DFT results

## Zn3In2Si3N8 (Pm), uniaxial ε_[100] = -1.5%, ε⊥ = 0
PBEsol results
mean distance to the closest neighbouring atom: 1.837 Å
smallest first-neighbour distance of nitrogen: 1.692 Å
maximum first-shell bond length around nitrogen: 2.059 Å

## BiNi3F12 (Im-3m)
PBE+U results
volume per atom: 15.9 Å^3/atom

## rock-salt SrS (Fm-3m)
PBEsol results
theoretical band-gap energy: 2.29 eV
experiment: band gap = 4.1 eV

## Sr2BiTaO6 (Amm2)
PBEsol results
density: 6.684 g/cm^3
mean distance to the closest neighbouring atom: 2.085 Å
unit-cell parameter a: 8.175 Å
lattice parameter b: 6.169 Å
length of lattice vector c: 6.514 Å
⟨dNN⟩ (Bi site, 6-fold coordination): 2.292 Å

## 1T-TiS2
GFN1-xTB (tight binding) results
remark: doubtful: it relaxed to a cell whose proportions differ from the given one's by over 8%; without LO-TO splitting
highest optical phonon frequency at Γ: 312 cm⁻¹

## LaLuO3 (R-3c), under 16 GPa pressure
mBJ results
mh* (harmonic average over directions): 1.443 m_0

## ScCu2AlO4 (P-3m1)
PBEsol results
frequency of the lowest Γ-point optical mode (negative values denote imaginary frequencies): 57.06 cm⁻¹
average high-frequency dielectric constant: 5.899
n_avg (long-wavelength limit, mean over directions): 2.429
birefringence (ne − no): -0.246

## MgLi (R-3m), at the lattice parameters of MgAg
PBEsol results
electronic density of states near the Fermi level (within about 0.2 eV): 0.383 states/eV per atom
Fermi velocity averaged over the Fermi surface: 8.651 10⁵ m/s

## W2MoS6, 2D form, +2.4% in-plane uniaxial strain perpendicular to the shortest lattice vector
PBEsol results
strain energy: 6.640 meV per atom
in-plane uniaxial stress (+ tensile, − compressive): 3.211 N/m

## Ag5Au3Sb4 (Pmm2), at the lattice parameters of Ag5In3Sb4
LDA results
electronic density of states near the Fermi level (within about 0.4 eV): 0.395 states/eV per atom

## PbFCl (F-43m)
PET-OMat-S (machine-learned potential) results
volume per atom: 24.1 Å^3/atom
experiment: PbFCl (P4/nmm): volume = 20.31 Å³/atom (diffraction)

## alpha-LiGaO2 (R-3m)
PBE results
density: 4.930 g/cm^3
mean distance to the closest neighbouring atom: 2.058 Å
unit-cell parameter a: 2.946 Å
length of lattice vector c: 14.61 Å
smallest separation between any gallium atom and another atom: 2.023 Å
experiment: a = 2.911, c = 14.466 Å (powder); LiGaO2 (orthorhombic, class 2mm, Pna21): density = 4.19 g/cm³

## RbAuSe (Cmcm)
PBE results
electron band mass: 0.82 m_0

## CdZn5S6 (R3m), +1% uniaxial deformation along [0001]
PBEsol results
⟨ε⊥⟩: -0.266 %

## AlCl3 (C2/m), ε_biax = -0.75% in the (001) plane
PBE+D3(BJ) results
unit-cell parameter a: 5.899 Å
lattice parameter b: 10.21 Å
length of lattice vector c: 6.198 Å
density: 2.495 g/cm^3
mean distance to the closest neighbouring atom: 2.327 Å
smallest first-neighbour distance of chlorine: 2.326 Å
experiment: AlCl3 (C2/m): a = 5.914, b = 10.234, c = 6.148 Å (diffraction structure refinement, on the paper's own axes); unstrained AlCl3 (C2/m): density = 2.44 g/cm³ (given as relative density)

## ZnSiPAs (I2_12_12_1)
PBE results
electron band mass: 0.36 m_0

## GeBiScTe4, 2D form
r2SCAN results
frequency of the lowest Γ-point optical mode (negative values denote imaginary frequencies): 29.40 cm⁻¹

## W2S3Se, sheet
PBE0@PBE results
remark: doubtful
IP: 5.88 eV

## LuInTa2O8 (P2), ε_biax = +1.5% in the (001) plane
r2SCAN results
maximum first-shell bond length around oxygen: 2.176 Å
εzz (z normal to the (001) plane): -1.264 %

## InGaAs2 (P3m1)
PBEsol results
volume per atom: 25.4 Å^3/atom

## Cd2Zn6S7Se (Cm), ε_biax = +0.75% in the (010) plane
Stillinger-Weber (force field) results
volume per atom: 21.6 Å^3/atom

## NiSnO2Cl2, 2D form, uniaxial strain εxx = -0.75%, x ∥ shortest lattice vector
revPBE results
highest spin magnetic moment among all atomic sites: 1.562 μ_B
strain energy: 0.542 meV per atom
in-plane uniaxial stress (+ tensile, − compressive): -0.820 N/m

## YLu2ScO6 (R3), ε_biax = +1% in the (11-20) plane, all other strains zero
r2SCAN results
remark: doubtful
mh* (harmonic average over directions): 1.251 m_0

## GdAlO3 (R-3c)
PBE results
unit-cell parameter a: 5.337 Å
length of lattice vector c: 12.85 Å
density: 7.298 g/cm^3
mean distance to the closest neighbouring atom: 1.990 Å
smallest first-neighbour distance of oxygen: 1.911 Å
maximum first-shell bond length around oxygen: 1.911 Å
experiment: GdAlO3 (perovskite, Pnma): density = 7.44 g/cm³ (from unit-cell volume)

## WTi2VS8 (Cmm2), ε_biax = +2.4% in the (001) plane
r2SCAN results
unit-cell parameter a: 8.391 Å
lattice parameter b: 8.472 Å
length of lattice vector c: 6.547 Å
density: 4.188 g/cm^3
mean distance to the closest neighbouring atom: 2.340 Å
smallest first-neighbour distance of titanium: 2.355 Å

## Sr2AlTaO6 (P4/mmm), ε_biax = +1.5% in the (001) plane, all other strains zero
r2SCAN results
remark: doubtful
electron band mass: 0.45 m_0

## Nb2CGe MAX phase (P6_3/mmc)
PBEsol results
remark: without LO-TO splitting
highest optical phonon frequency at Γ: 634 cm⁻¹

## AlIn2GaAs2Sb2 (Pmm2)
PBEsol results
unit-cell parameter a: 4.290 Å
lattice parameter b: 8.663 Å
length of lattice vector c: 6.124 Å
density: 5.250 g/cm^3
mean distance to the closest neighbouring atom: 2.579 Å

## InB2N3 (Cmc2_1), ε_biax = +0.75% in the (100) plane
PBEsol results
strain energy: 2.031 meV per atom
average in-plane stress (σxx + σyy)/2 (tensile > 0): 5.221 GPa

## ZnO (F-43m)
r2SCAN results
volume per atom: 11.9 Å^3/atom
experiment: ZnO (P63mc): volume = 11.90 Å³/atom (298 K, diffraction)

## Si3CGe2 (P3m1), ε_biax = -1.5% in the (10-10) plane
revPBE results
electronic density of states near the Fermi level (within about 0.2 eV): 0.130 states/eV per atom

## ordered Ge0.5Si0.5O2 (Cmmm), ε_biax = +0.8% in the (001) plane
PBE results
unit-cell parameter a: 6.175 Å
lattice parameter b: 6.251 Å
length of lattice vector c: 2.788 Å
density: 5.082 g/cm^3
mean distance to the closest neighbouring atom: 1.828 Å
smallest first-neighbour distance of germanium: 1.871 Å